Compound & Space group & System & Method & Remark & Result & experiment \\
\hline
HgCdSBr & Cmmm & geometry: r2SCAN-rVV10 & GLLB-SC & - & calculated band gap 0.00 eV & HgCdSBr (orthorhombic): band gap = 2.41 eV \\
LiNbO3-type lithium tantalate & - & structure relaxed at the r²SCAN level & HSE & - & calculated band gap 5.43 eV & band gap = 4.7 eV \\
rock-salt rubidium bromide & - & - & HSE06+D3 & - & c$_{33}$ 41.6 GPa; c$_{44}$ 3.4 GPa; c$_{66}$ 3.4 GPa & C44 = 3.85 GPa (rock salt, single crystal) \\
α-zirconium & - & - & HSE06+D3 & - & cell length a 3.185 Å; length of lattice vector c 5.041 Å & a = 3.231 Å (α, hP2) \\
Zr$_5$Sn$_3$ & P6$_3$/mcm & - & GGA-PBEsol & - & cell length a 8.441 Å; length of lattice vector c 5.727 Å & a = 8.46, c = 5.78 Å (D8_8 type, single crystal, X-ray diffraction) \\
orthorhombic copper germanate & - & - & RPBE & it relaxed far from the starting structure; of the electrons alone, at long wavelengths & refraction index 2.06; birefringence Δn 0.968 & - \\
Ba$_6$SbB$_3$S$_{12}$ & P2$_1$/c & geometry: r2SCAN-rVV10 & HSE & - & calculated band gap 3.36 eV & - \\
mcconnellite (cuprous chromite) & - & - & r²SCAN+D4 & - & cell length a 2.945 Å; length of lattice vector c 17.109 Å & a = 2.973, c = 17.1 Å (diffraction) \\
rhombohedral bismuth selenide & R$\bar{3}$m & - & MS2 & - & isotropic shear modulus 14.0 GPa; polycrystalline elastic modulus E 34.4 GPa; polycrystalline Poisson's ratio ν 0.229; c$_{11}$ 73.9 GPa; c$_{12}$ 20.8 GPa; c$_{13}$ 9.6 GPa & Bi2Se3 (R-3m): Young's modulus = 58.6 GPa (film, polycrystalline, (00l)-textured, nanoindentation) \\
Bi3FeMo2O12 & C2/c & - & revPBE+D3 & D3 may have made this false & local spin moment on Fe 3.59 μB & - \\
α-quartz-type gallium arsenate & P3$_1$21 & - & vdW-DF-cx & - & cell length a 4.970 Å; length of lattice vector c 11.487 Å & a = 4.997, c = 11.386 Å (experimental value quoted from Cambon et al.) \\
Zr$_5$Pb$_3$ & P6$_3$/mcm & - & RPBE & - & ΔE$_f$ -0.22 eV atom⁻¹ & formation enthalpy = -404.8 kJ/mol (high-temperature direct synthesis calorimetry) \\
pyrite-type ruthenium disulfide & - & - & LAK & - & ΔE$_f$ -0.67 eV atom⁻¹ & formation enthalpy = -48.1 kcal/mol (298 K) \\
CsTbCdSe$_3$ & Cmcm & - & r²SCAN+D3 & - & cell volume per atom 31.2 Å^3/atom & volume = 31.23 Å³/atom (153 K, diffraction) \\
hcp thallium & - & - & BEEF-vdW & - & c$_{33}$ 41.0 GPa; c$_{44}$ 6.0 GPa; c$_{66}$ 3.5 GPa & C33 = 54.9 GPa (hexagonal, single crystal, 298 K), C44 = 7.3 GPa (hexagonal, single crystal, 298 K, adiabatic), C66 = 2.7 GPa (hcp, 300 K) \\
rock-salt SmS & Fm-3m & 4f electrons in the valence & revPBE & - & local spin moment on Sm 5.67 μB & - \\